TaHf2Y (space group Pmm2) / optB88-vdW (remark: doubtful: it includes the strain energy of another functional's geometry) / enthalpy of formation: 0.21 eV/atom
CuRbO (space group I4/mmm), starting from the I-4m2 structure / revPBE+D3(BJ) / relative energy E_rel (reference: I4/mmm structure): 0.00 meV atom⁻¹
TiAu2 (space group I4/mmm) / PBEsol (remark: without LO-TO splitting) / highest optical phonon frequency at Γ: 228 cm⁻¹
Al4Cu11Ag (space group P-4m2), (001)-plane biaxial strain: +1.5% / PET-OMAD-S (machine-learned potential) / E(ε) − E(0): 1.560 meV atom⁻¹ / average in-plane stress (tensile positive): 1.309 GPa
AuPS4 (space group I-4) / HSE03 (remark: doubtful: the step to a band edge, which was taken from another method's bands, may not hold here) / theoretical E_g: 0.38 eV
GaB2As2Sb (space group P3m1) / LDA / V/N: 17.6 Å³ per atom
MnTe (space group Fm-3m) / PBEsol (remark: not the ground state; without LO-TO splitting) / highest optical phonon frequency at Γ: 168 cm⁻¹ [experimental value: MnTe (F-43m): highest zone-centre phonon 190 cm⁻¹ (film, 17 K, Raman scattering)]
GaInSc2O6 (space group R3) / AM05 / theoretical E_g: 3.23 eV